Simulation summary

crystal; space group; case; method; volume [A^3/atom]; measured
La6OSTe4; C2/m, No. 12; at 8 GPa; PBEsol; 25.6; -
Be2S3Te2Zn3; R3m, No. 160; -; PET-MAD-S 1.6 (machine-learned potential); 20.8; -
Be3MgO4; Cm, No. 8; -; PBEsol; 8.1; -
IrN2; P21/c, No. 14; under uniaxial strain of -2.4% in the [010] direction; HSE06; 8.8; -
Cd2MgS2Se; Imm2, No. 44; at 2 GPa; LDA; 23.7; -
TiZnGa; P-6m2; -; SevenNet-l3i5 (machine-learned potential); 15.6; -
AlCl6Cs2Rb; Fm-3m, No. 225; -; PET-OMAD-S (machine-learned potential); 31.0; -
Ti4AgSiN2; P-6m2; -; HSE12s+SOC; 12.7; -
Zr6Al3CN2; C2/m; -; r2SCAN; 16.7; -
O2Se; Pmc21, No. 26; under uniaxial strain of +2% in the [010] direction; PET-OMAD-S+D3(BJ) (machine-learned potential); 13.5; unstrained O2Se (P42/mbc): volume = 14.58 Å³/atom (139 K, diffraction)
La4O9Sc2; P-3m1, No. 164; -; r2SCAN+D3(BJ)-ATM; 14.6; -
Al4GaInTe6; Cm, No. 8; -; rVV10; 32.8; -
L21 InNi2Sc; -; -; TPSS; 15.0; -
Ge4SiSn3; P-43m, No. 215; -; SOGGA11; 26.6; -
AcAg2BSe4; I222, No. 23; -; HSE06; 23.0; -
Sc4Se3STe2; C2; +1% biaxial strain in the (010) plane; PBEsol; 25.7; -
In2N5Sc3; C2/m, No. 12; -; HSE06; 11.8; -
VW2; C2/m; -; HSE06; 14.9; -
BaClN3; P21/m, No. 11; -; LAK; 19.7; -
BaLu2O4; Cmcm, No. 63; -; HSEsol; 14.7; -
La3Sn2Zn2; Immm, No. 71; -; PBEsol; 27.4; -
AlCl6LiRb2; Fm-3m, No. 225; -; PBEsol; 23.4; -
PtCu3; Pm-3m; +1.2% biaxial strain in the (001) plane; SevenNet-0 (machine-learned potential); 13.0; -
GaInSSe; Cm, No. 8; -2.25% (001) biaxial strain; r2SCAN+D3(BJ); 24.0; -